DFT results

Q: What does DFT (PBEsol) give for CsGdCdSe$_{3}$ in Cmcm, No. 63?
A: The computed band gap is 1.5 eV.
In the lab, it shows a band gap of 2.54 eV (single crystal, (001) face).

Task: estimate the optB86b-vdW result for Mn$_{2}$Al$_{3}$Si$_{3}$O$_{11}$(OH)$_{3}$ in P2$_{1}$/m, No. 11.
Answer: computed band gap 2.3 eV

Task: estimate the hybrid DFT (HSE06) result for CaTe$_{2}$O$_{5}$ in P2$_{1}$/c, No. 14.
Answer: computed band gap 4.8 eV

Task: estimate the B3LYP result for LiSrBO$_{3}$ in P2$_{1}$/c, No. 14.
Answer: computed band gap 6.4 eV
Experimentally, LiSrBO3 (P21/c) has an optical gap of 5.81 eV (powder, Gd-doped phosphor study, sol-gel, diffuse reflectance).

Task: estimate the evGW0 result for Cs$_{2}$Ag$_{2}$TiS$_{4}$ in P4$_{2}$/mcm, No. 132 (geometry optimized at the r²SCAN+rVV10 level).
Answer: computed band gap 3.2 eV
Experimentally, it has an optical gap of 2.44 eV (at an unstated temperature, from optical measurements).

Q: What does CAM-B3LYP give for cubic SrF2 in Fm-3m (on the r2SCAN structure)?
A: The computed band gap is 12.1 eV.

Q: What does G₀W₀@PBE give for FeSi-type OsSi in P213 (on the r2SCAN structure)?
A: The computed band gap is 0.7 eV.
As measured, it has a band gap of 0.34 eV (cubic FeSi type, 300 K).

Task: estimate the r2SCANh result for alpha-KHF$_{2}$.
Answer: computed band gap 9.1 eV

Task: estimate the r2SCANh result for Li2In2GeSe6 in Cc (on the r2SCAN+rVV10 structure).
Answer: computed band gap 2.2 eV
In experiments on it, the band gap is 2.3 eV (powder).

Q: What does evGW0 give for trigonal Te in P3121 (on the r2SCAN+rVV10 structure)?
A: The computed band gap is 0.6 eV.
When Te (P3121) is measured, the band gap is 0.32 eV (298 K).

Q: What does r2SCANh give for monticellite (CaMgSiO$_{4}$) in Pnma, No. 62?
A: The computed band gap is 6.4 eV.

Q: What does CAM-B3LYP give for Ga4SnS7 in Pc (on the r2SCAN structure)?
A: The computed band gap is 6.0 eV.
As measured, it has a band gap of 3.1 eV (monoclinic).

Q: What does G₀W₀@r2SCAN+U with spin-orbit coupling give for BaMnO3 in P63mc (on the r2SCAN+U structure)?
A: The computed band gap is 4.2 eV.

Task: estimate the r2SCANh result for cubic Y$_{2}$O$_{3}$ in Ia$\bar{3}$, No. 206 (using the r²SCAN-relaxed structure).
Answer: computed band gap 5.5 eV
In experiments on it, the band gap is 5.6 eV (approximate value).

Task: estimate the B3LYP result for 3R-CuCrO$_{2}$.
Answer: computed band gap 3.6 eV
In experiments on CuCrO2 (R-3m), the band gap is 3.2 eV.

Task: estimate the vdW-DF3-opt2 result for SrHI$_{3}$O$_{9}$ in P2$_{1}$/c, No. 14.
Answer: computed band gap 3.0 eV

Task: estimate the B3LYP result for monoclinic GeP in C2/m (remark: it relaxed far from the starting structure).
Answer: computed band gap 2.6 eV
Measurements on it find a band gap of 0.9 eV.

Task: estimate the PBE0 result for chalcopyrite LiInTe$_{2}$ (geometry optimized at the r²SCAN+rVV10 level).
Answer: computed band gap 3.0 eV
In the lab, it shows a band gap of 1.5 eV (tetragonal, direct).

Task: estimate the r2SCANh result for BaV$_{2}$O$_{5}$(SeO$_{3}$) in Pnma, No. 62 (using the r²SCAN-relaxed structure).
Answer: computed band gap 2.9 eV
In the lab, BaV2O5(SeO3) (Pnma) shows a band gap of 2.13 eV (powder, UV-vis diffuse reflectance).

Q: What does HISS give for Li$_{2}$EuGeS$_{4}$ in I$\bar{4}$2m, No. 121 (using the r²SCAN-relaxed structure)?
A: The computed band gap is 2.8 eV.
In experiments on it, the band gap is 2.54 eV.

Task: estimate the DD-r2SCANH with spin-orbit coupling result for CsPbI$_{2}$Br in Pnma, No. 62 (geometry optimized at the r²SCAN+rVV10 level).
Answer: computed band gap 1.9 eV

Q: What does B3LYP give for Ag2In2GeSe6 in Cc?
A: The computed band gap is 1.8 eV.
In experiments on Ag2In2GeSe6 (Cc), the band gap is 1.62 eV (100 K, optical absorption edge).

Q: What does vdW-DF3-opt2 give for alpha-MnSO$_{4}$?
A: The computed band gap is 2.2 eV.

Task: estimate the G₀W₀@r2SCAN result for NaCl-type RbBr (geometry optimized at the r²SCAN+rVV10 level).
Answer: computed band gap 7.4 eV
In experiments on it, the band gap is 7.4 eV (rocksalt).